Calculated properties

Crystal  Symmetry  observed  Functional  Volume per atom [Å3/atom]
monoclinic Al₂W₃Nb₂Ta  C2, No. 5  -  r²SCAN  16.3
orthorhombic CrV  Imma, No. 74  -  PET-OMat-S (machine-learned potential)  12.4
monoclinic ordered Ta₁.₅Nb₀.₅CoSi₂  C2, No. 5  -  r²SCAN  13.9
tetragonal AlAg₆  I4/mmm, No. 139  -  PBEsol  16.4
monoclinic Zn₂SiF₈  C2/m, No. 12  -  r²SCAN  10.8
hexagonal PbKP  P6₃mc, No. 186  -  r²SCAN  31.4
La5InSc2O12  P1  -  HSE06  15.8
monoclinic NaSbSe₂  C2/m, No. 12  -  r²SCAN  25.7
tetragonal ordered Hf₀.₅Zr₀.₅TiAs  I4mm, No. 107  -  r²SCAN  17.5
tetragonal ordered Cs₀.₅K₀.₅VN₂  I-4m2, No. 119  -  OFR2  17.6
orthorhombic Ti₂HfC  Cmmm, No. 65  -  PET-MAD-S 1.6 (machine-learned potential)  15.3
hexagonal ordered Ba₀.₅Ca₀.₅P  P-6m2, No. 187  -  r²SCAN  29.1
rhombohedral Ga₂S₂Te  R-3m, No. 166  -  r2SCAN+D3(BJ)  21.5
rhombohedral CuRh₃  R-3m, No. 166  -  PBEsol  13.1
fcc Ni  -  volume 10.94 Å³/atom (293 K, diffraction)  CHGNet 0.3.0 (machine-learned potential)  10.8
orthorhombic Zn₃Sr  Pmmn, No. 59  -  r2SCAN+SOC  22.3